* Zn3W3O8 in R-3m: r²SCAN calculated electronic band gap 1.49 eV
* HoPaO4 in I41/amd: HSE06 (remark: 4f levels left out) calculated electronic band gap 4.54 eV
* CoGa₄ in R3̄m: r²SCAN bulk modulus B 78 GPa
* Li3VO4 in Pmn21, interstitial H: the study of a defect (r2SCAN, against HSE06's band edges) formation energy of the defect with the Fermi level at mid-gap, under growth conditions that favour it 0.85 eV
* Ti₂Pt₂AlSb in I4̄2d, Heᵢ: r²SCAN He binding energy (one added atom) -1.22 eV, effective volume of one added helium atom 3.1 Å³, change in total magnetic moment of the cell on adding one He atom 0.00 Bohr magnetons
* indium(II) sulfide (InS) in Pnnm: r²SCAN shear modulus 20 GPa, modulus of elasticity 47 GPa
* Rb₂LiLaH₆ in Fm3̄m: QSGW with the vertex vertex-corrected QSGW band gap 4.23 eV, minimum direct band gap from QSGW with vertex corrections 4.82 eV
* molybdenum(IV) selenide (MoSe₂) in R3m: HSE06+D3 calculated minimum direct band gap 2.11 eV, calculated Eg^SOC 1.11 eV, mass per unit volume 7.47 g/cm^3, signed distance to the hull of all other phases (positive above) -239 meV/atom [measured: MoSe2 (2H, P63/mmc): density 6.9 g/cm³; MoSe2 (3-layer polytype, R3m): optical gap 1.51 eV (nanostructure, 2 layers, photoluminescence); MoSe2 (P63/mmc): smallest direct gap 1.54 eV (spectroscopic ellipsometry)]
* Ba2PdGe2Si in Pmm2: r2SCAN+rVV10 bulk modulus B 59 GPa
* Al₇Si₁₆BC₁₆N₈ in P3m1, Sc_Si: r2SCAN, against HSE06's band edges acceptor ionization energy 1.00 eV, ionisation energy of the defect's deepest level with respect to the closer band edge 1.00 eV, acceptor-related emission peak energy 1.81 eV, classical energy barrier to non-radiative capture at the defect 1.84 eV
* Cs₂MgSnSe₂S₂ in P2₁2₁2: PBEsol average volume per atom 30.3 Å^3/atom
* Ni₅SnO₈ in Cmmm, (101) slab, on: anion: r2SCAN+U E_ads(H) on an anion -2.14 eV
* YAl₂₆B₅₄ in P6/mmm: r²SCAN mass per unit volume 3.27 g/cm^3, signed distance to the hull of all other phases (positive above) 47 meV/atom, crystal binding energy relative to isolated atoms 5.38 eV/atom, electronic DOS g(EF) 0.13 per eV per atom
* ZrNi3P3 in I4/mmm, (109) surface, no spin: r²SCAN surface energy per unit area 0.97 J m-2
* Ba8Ga4HfTiTe2O24 in R-3m: r²SCAN mass per unit volume 6.88 g/cm^3, signed distance to the hull of all other phases (positive above) 9 meV/atom, crystal binding energy relative to isolated atoms 5.43 eV/atom
* AgHfTi₂S₆ in P3̄1m, (0001) slab: r²SCAN electron work function 4.10 eV
* Ga₃BN₄ in Cm: r²SCAN magnetization M 0.00 μB/atom
* Cu₂Si₂O₅ in P1: r2SCAN+U+rVV10 shear modulus 25 GPa, modulus of elasticity 60 GPa
* Sr₂ZrGeO₆ in R3̄, Cuᵢ: r2SCAN, against HSE06's band edges EC − ED 1.30 eV, acceptor ionization energy 4.76 eV, ionisation energy of the defect's deepest level with respect to the closer band edge 2.24 eV
* K2PdAs2 in Cmcm, interstitial H: r2SCAN+rVV10, against HSE06's band edges EC − ED 0.74 eV, acceptor ionization energy 1.03 eV, ionisation energy of the defect's deepest level with respect to the closer band edge 0.74 eV, defect formation energy of interstitial hydrogen in the +1 charge state for EF at the top of the valence band 0.51 eV
* tin(II) sulfide (SnS) in Pnma: HSE06+D3 average volume per atom 23.1 Å^3/atom [measured: volume 24.19 Å³/atom (diffraction)]
* TlNbV₂O₈ in P2₁/m: r²SCAN magnetization M 0.00 μB/atom
* Cu₂TiO₃ in Cm: HSE06 calculated minimum direct band gap 2.54 eV
* zinc silicon nitride (ZnSiN₂) in Pmc2₁: DD-r2SCANH with spin-orbit coupling smallest vertical gap relative to the band gap Eg, both from DD-r2SCANH 0.02 eV
* La₂AcNi₆B₆C₃ in Fmmm: r²SCAN magnetization M 0.00 μB/atom
* zinc carbodiimide (ZnCN₂) in I4̄2d, (101) slab: r²SCAN surface energy per unit area 0.87 J m-2
* K2W4O13 in P-3: r2SCAN+rVV10 average volume per atom 14.3 Å^3/atom
* Cs₂BeO₂ in I4/mmm: r²SCAN ΔHf -1.86 eV/atom
* Sr₃Bi₃Ge₃(OH)₂Se₉F in C2/m: r2SCAN+rVV10 calculated electronic band gap 1.00 eV
* holmium digallide (HoGa₂) in Imma: HSE06 (remark: 4f levels left out) calculated electronic band gap 0.00 eV
* Mg₉Zn₂O₁₀(OH)F in P2/m, (001) slab: band alignment (HSE06, as a correction to r2SCAN+rVV10) barrier height min(Φe, Φh) from CdTe at the HSE06 level 0.39 eV, HSE06 valence band offset (hole barrier) from CdTe at the most stable surface 0.39 eV, HSE06 CBO vs. CdTe at the lowest-energy facet 3.40 eV
* HfNi₄As₂ in P4₂/mnm: r²SCAN average volume per atom 13.0 Å^3/atom